MgScAlO4 (Imma); hybrid DFT (HSE06) (remark: without LO-TO splitting); highest phonon wavenumber at q = 0 (without LO–TO splitting): 700 cm⁻¹; vs experiment: MgScAlO4 (alloy, R-3m): highest zone-centre phonon = 840 cm⁻¹ (polarised Raman scattering)